Y3Sc2InN6 in P2/m by PET-OMat-S (machine-learned potential) => average volume per atom 13 Å³ per atom
YAlO₃ (yttrium orthoaluminate) in R3̄c, under biaxial strain of +2.25% in the (0001) plane, other dimensions fixed by SevenNet-0+D3(BJ) (machine-learned potential) => E_strained − E_unstrained 15.88 meV per atom, avg. in-plane stress (+ = tension) 10.65 GPa
SrCaO2 in P-6m2, +2% uniaxial strain along [1-100] by GLLB-SC => direction-averaged hole mass mh (harmonic mean) 1.079 m_0
MoP (molybdenum phosphide) in P6₃/mmc, initially NiAs-type by DFT-PBEsol => average volume per atom 14 Å³ per atom [experiment: MoP (P-6m2): volume = 14.35 Å³/atom (diffraction)]